DFT-PBE gives orthorhombic copper indium selenide (CuInSe₂) (space group #31) a volume of 26 Å³/atom. As measured, CuInSe2 (I-42d) has a volume of 24.29 Å³/atom (diffraction).

PET-MAD-S 1.6 (machine-learned potential) predicts that monoclinic PbGe₃Si₂N₈ (space group #6) (uniaxial strain ε = -1.2% along [010]) has a volume of 12 Å³/atom.

DFT-PBE predicts that rhombohedral NdLa (space group #166) (ε_biax = -1.5% in the (0001) plane) has a volume of 35 Å³/atom.

rev-vdW-DF2 predicts that PtMoS4 (space group P2/m) (at 2 GPa) has a volume of 18 Å³/atom.

PET-MAD-S 1.6 (machine-learned potential) predicts that FeB-type YPt (uniaxial strain ε = -1.2% along [001]) has a volume of 22 Å³/atom.

GFN1-xTB (tight binding) gives hexagonal NbWS₄ (space group #187) a volume of 17 Å³/atom.

DFT-PBEsol gives rhombohedral GaAlSb₂ (space group #160) a volume of 29 Å³/atom.

DFT (LDA) gives rhombohedral CdHfBr₆ (space group #146) a volume of 28 Å³/atom.

SevenNet-l3i5 (machine-learned potential) predicts that trigonal K₃S₂O (space group #143) has a volume of 27 Å³/atom.

MS2 predicts that cubic tantalum(IV) carbide has a volume of 11 Å³/atom. As measured, it has a volume of 11.04 Å³/atom (diffraction).

DFT-PBEsol predicts that KLiNb2O6 (space group C2) (+0.8% biaxial strain in the (001) plane) has a volume of 14 Å³/atom.

DFT (LDA) gives orthorhombic elemental silicon (Si) (space group #63) a volume of 15 Å³/atom. When Si (Fd-3m) is measured, the volume is 20.02 Å³/atom (diffraction).

DFT-PBEsol predicts that rhombohedral LaPb₂TaO₆ (space group #146) (ordered R3 structure with 59% unlike-atom pairs) has a volume of 16 Å³/atom.

PET-OMAD-S (machine-learned potential) gives tetragonal BST 50/50 (BaSrTi₂O₆) (space group #123) (uniaxial strain ε = -0.75% along [001]) a volume of 12 Å³/atom.

DFT-r2SCAN gives orthorhombic W₂MoN₃ (space group #38) (ε_biax = +2% in the (001) plane) a volume of 10 Å³/atom.

PET-MAD-S 1.6 (machine-learned potential) predicts that orthorhombic AuCuSn₈ (space group #21) has a volume of 25 Å³/atom.

PET-OMat-S (machine-learned potential) predicts that MgCd2Hg3Se6 (space group P3m1) has a volume of 30 Å³/atom.

DFT-r2SCAN gives hexagonal NbMo₂N₃ (space group #187) a volume of 10 Å³/atom.

DFT-PBE predicts that tetragonal TiMo₅ (space group #123) (uniaxial strain ε = +2% along [100]) has a volume of 16 Å³/atom.

EAM (force field) predicts that B2 CoFe (space group Pm-3m) (at 10 GPa) has a volume of 11 Å³/atom. As measured, CoFe (Pm-3m) at ambient pressure has a volume of 11.66 Å³/atom (diffraction).

PET-MAD-S 1.6 (machine-learned potential) gives PbCdTe2 (space group Fd-3m) a volume of 31 Å³/atom.

DFT-PBEsol predicts that orthorhombic Ni₂GaSb (space group #31) has a volume of 15 Å³/atom.

DFT-PBEsol predicts that monoclinic Cd₆S₃Se₂Te (space group #8) (uniaxial strain ε = -0.5% along [001]) has a volume of 27 Å³/atom.

DFT-PBE predicts that orthorhombic AuSn₈Sb (space group #21) (pressurized to 8 GPa) has a volume of 25 Å³/atom.